[r2SCAN meta-GGA] NiMg₅O₆ (#12): maximum local moment m_max = 1.64 μ_B, magnetic polarization J = 0.00 T, energy of the lowest non-ferromagnetic order relative to the ferromagnetic state = -1 meV per magnetic atom
[HSE06 hybrid DFT] SrYScTe4 (Pnma): calculated smallest valence-to-conduction band separation at the same k-point = 1.29 eV
[HSEsol] AlInO₃ (#194) (remark: without LO-TO splitting): maximum zone-center phonon frequency (no LO-TO splitting) = 804 1/cm
[r2SCAN+rVV10] MoMg₃N₄ (#31): modulus of rigidity (G) = 59 GPa, Young's modulus (Y) = 153 GPa
[r2SCAN meta-GGA] Ti₅GeSi₂ (1 0 2) (#140): surface energy per unit area = 2.03 J/m²
[r2SCAN meta-GGA] Au₅Ca₄Ge₃ (2 0 1) (#8): surface energy per unit area = 0.94 J/m²
[r2SCAN meta-GGA] matlockite-type PbBrF: average volume per atom = 22.5 Å³ per atom [experimental value: volume 22.10 Å³/atom (diffraction)]
[Meep, on r2SCAN with the gap of HSE06] Ag₂TeO₃ (#14): flat-lens zone efficiency at λ = 365 nm = 84 %